{"compound": "Ge₂Pb₃Sn", "space_group": "I-4m2", "method": "PET-MAD-S 1.6 (machine-learned potential)", "volume [Å³/atom]": 33.9}
{"compound": "C₆Mn₂₃", "space_group": "Fm-3m", "system": "under an applied pressure of 3 GPa", "method": "CHGNet 0.3.0 (machine-learned potential)", "volume [Å³/atom]": 9.6, "lab value": "C6Mn23 (Fm-3m) at ambient pressure: volume 10.25 Å³/atom (298 K, diffraction)"}
{"compound": "KNbS₂", "space_group": "P-6m2", "method": "PET-OMat-S (machine-learned potential)", "volume [Å³/atom]": 20.6, "lab value": "KNbS2 (P63/mmc): volume 19.65 Å³/atom (diffraction)"}
{"compound": "Hf₄N₄Ti", "space_group": "I4/m", "method": "DFT (PBEsol)", "volume [Å³/atom]": 12.2}
{"compound": "Au₅In₂Sb₂", "space_group": "P-3m1", "method": "r2SCAN meta-GGA", "volume [Å³/atom]": 22.7}
{"compound": "Bi₂GaTi₃Zr₃", "space_group": "P-62m", "system": "+0.8% (0001) biaxial strain", "method": "r2SCAN meta-GGA", "volume [Å³/atom]": 20.9}
{"compound": "Ca2Pt", "space_group": "Fm-3m", "method": "SevenNet-l3i5 (machine-learned potential)", "volume [Å³/atom]": 29.2}
{"compound": "C15 Co₂Ta", "space_group": "Fd-3m", "method": "mBEEF", "volume [Å³/atom]": 12.5, "lab value": "volume 12.59 Å³/atom (diffraction)"}
{"compound": "MgVO3", "space_group": "Cmcm", "system": "+2.4% biaxial strain in the (100) plane", "method": "MACE-MPA-0 (machine-learned potential)", "volume [Å³/atom]": 15.2, "lab value": "unstrained MgVO3 (Cmmm): volume 13.88 Å³/atom (diffraction)"}
{"compound": "Li₄S₄Ti", "space_group": "I-42m", "method": "PET-OMAD-S (machine-learned potential)", "volume [Å³/atom]": 19.9}
{"compound": "MoSiZr", "space_group": "I4/mmm", "method": "r²SCAN+rVV10", "volume [Å³/atom]": 17.1}
{"compound": "Pt7Ag", "space_group": "Fm-3m", "method": "r2SCAN meta-GGA", "volume [Å³/atom]": 15.4}